Calculated properties

When Pt3Mg2Cu [P-3m1] is calculated with r2SCAN meta-GGA (remark: without LO-TO splitting), the highest zone-center phonon is 327 cm-1.
We ran DFT (PBEsol) on Cd4STe3 [C2/m] (remark: without LO-TO splitting) and found that its highest zone-center phonon is 178 cm-1.
We ran r2SCAN meta-GGA on Cu3MoN4 [Pmn21] (remark: without LO-TO splitting) and found that its highest zone-center phonon is 783 cm-1.
When ZrTaRu2 [Fm-3m] is calculated with HISS (remark: without LO-TO splitting), the highest zone-center phonon is 232 cm-1.
Experiment gives unstrained Ca3WO6 (P21/c) a highest zone-centre phonon of 811 cm⁻¹ (powder, Raman). We ran DFT (PBEsol) on double perovskite tricalcium tungstate (+2.4% biaxial strain in the (100) plane, other dimensions held) (remark: without LO-TO splitting) and found that its highest zone-center phonon is 768 cm-1.
When ZrRhPdAu [Pmmm] is calculated with PET-OMat-S (machine-learned potential) (remark: without LO-TO splitting), the highest zone-center phonon is 189 cm-1.
We ran HSE06 hybrid DFT on CaCu4In [F-43m] (-1.5% uniaxial strain along [001]) (remark: without LO-TO splitting) and found that its highest zone-center phonon is 237 cm-1.
When In5Ga2P5As2 [R3m] is calculated with r2SCAN meta-GGA (remark: without LO-TO splitting), the highest zone-center phonon is 366 cm-1.
We ran HSE06 hybrid DFT on RbMgSbI6 [P312] (at 4 GPa) (remark: without LO-TO splitting) and found that its highest zone-center phonon is 248 cm-1.
When Ag2TeF6 [R-3] is calculated with r2SCAN+D3(BJ) (remark: without LO-TO splitting), the highest zone-center phonon is 483 cm-1.
When TlF [P4/nmm] (at 1 GPa) is calculated with r2SCAN+rVV10 (remark: without LO-TO splitting), the highest zone-center phonon is 237 cm-1.
We ran HSE06 hybrid DFT on MgPt2In [I4/mmm] (+3% biaxial strain in the (001) plane) (remark: without LO-TO splitting) and found that its highest zone-center phonon is 269 cm-1.